* rocksalt GeSe (Fm-3m): r²SCAN volume 22.0 Å³ per atom [lab value: GeSe (Pnma): volume = 22.91 Å³/atom (diffraction)]
* CoP2O6 (C2/c): MACE-MPA-0 (machine-learned potential) volume 12.0 Å³ per atom
* VNbO4 (Cmmm), (001) in-plane biaxial strain of +3.6%: GGA-PBEsol volume 11.2 Å³ per atom
* CSi7 (P3m1): WC volume 17.7 Å³ per atom
* MnFe2Co9 (P4/mmm): MEAM (force field) volume 11.3 Å³ per atom
* rock-salt SnP (Fm-3m): vdW-DF-C09 volume 21.6 Å³ per atom
* YScAl2O6 (P-3m1): GGA-PBE volume 11.3 Å³ per atom
* ordered Mg0.5Cd0.5Se (P3m1), (11-20) in-plane biaxial strain of -0.75%: PET-OMat-S (machine-learned potential) volume 28.2 Å³ per atom
* ScCu2 (I4/mmm), external pressure of 5 GPa: GGA-PBEsol volume 14.0 Å³ per atom
* Cd2TiSnO6 (R3), (0001) in-plane biaxial strain of -0.8%: PET-MAD-S 1.6 (machine-learned potential) volume 12.3 Å³ per atom
* NbMoGe2Si2 (Pm), (001) in-plane biaxial strain of +0.75%: r²SCAN volume 15.7 Å³ per atom
* ordered Si0.5Ge2.5Sb4 (Pm): GGA-PBE volume 31.7 Å³ per atom
* Ta3CP2 (Amm2): MACE-MPA-0 (machine-learned potential) (remark: doubtful: it relaxed to a cell whose proportions differ from the given one's by over 8%) volume 14.8 Å³ per atom
* alpha-quartz SiO2 (P3221): SevenNet-l3i5 (machine-learned potential) volume 13.4 Å³ per atom [lab value: volume = 12.57 Å³/atom (diffraction)]
* Hf3Nb2N5 (R-3m): PET-OMAD-S (machine-learned potential) volume 11.0 Å³ per atom
* Se (P3121): r²SCAN+rVV10 volume 26.9 Å³ per atom [lab value: volume = 27.26 Å³/atom (diffraction)]
* ordered Hf1.5Zr1.5Al3C5 (P3m1), external pressure of 2.5 GPa: GGA-PBE volume 12.0 Å³ per atom
* HfSiC2 (P63mc): GGA-PBE volume 13.3 Å³ per atom
* ZrSSe (P3m1): PBE+D3(BJ) volume 23.1 Å³ per atom
* YScGaN3 (P3m1): GGA-PBE volume 12.0 Å³ per atom
* YInGa6N8 (C2/m): GFN1-xTB (tight binding) volume 10.9 Å³ per atom
* fcc Au: PET-OMat-S (machine-learned potential) volume 17.9 Å³ per atom [lab value: volume = 16.96 Å³/atom (diffraction)]
* Hf5SiN8 (F-43m): GGA-PBE volume 12.5 Å³ per atom
* L12 AuCu3 (Pm-3m): CHGNet 0.3.0 (machine-learned potential) volume 13.4 Å³ per atom [lab value: volume = 13.08 Å³/atom (diffraction)]
* PbSiP2 (R3m), at 4 GPa: PBE+D3(BJ) (remark: doubtful: the k-mesh, or the interpolation on it, may be too coarse) volume 22.7 Å³ per atom
* ZnSeO3 (Pbca), [100] axis strained uniaxially by +1.5%: PET-OMat-S (machine-learned potential) volume 14.5 Å³ per atom [lab value: unstrained ZnSeO3 (Pbca): volume = 13.40 Å³/atom (diffraction)]
* ordered ZnSe0.75S0.25 (Pm-3m): GGA-PBE volume 18.7 Å³ per atom
* Ta2O5 (C2/m), started as C2: MACE-MPA-0+D3(BJ) (machine-learned potential) volume 13.6 Å³ per atom [lab value: Ta2O5 (Pmmm): volume = 12.73 Å³/atom (diffraction)]
* LaCr2BO6 (R32): MACE-MPA-0 (machine-learned potential) (remark: not the ground state) volume 11.1 Å³ per atom
* Ga5AlN6 (Cm): GFN1-xTB (tight binding) volume 12.8 Å³ per atom
* beta-tin Si (I41/amd), -2.4% uniaxial strain along [110]: PET-OMAD-S (machine-learned potential) volume 14.9 Å³ per atom [lab value: unstrained Si (Fd-3m): volume = 20.02 Å³/atom (300 K, diffraction)]
* BiInSe2Te (R3m): PET-OMAD-S+D3(BJ) (machine-learned potential) volume 26.4 Å³ per atom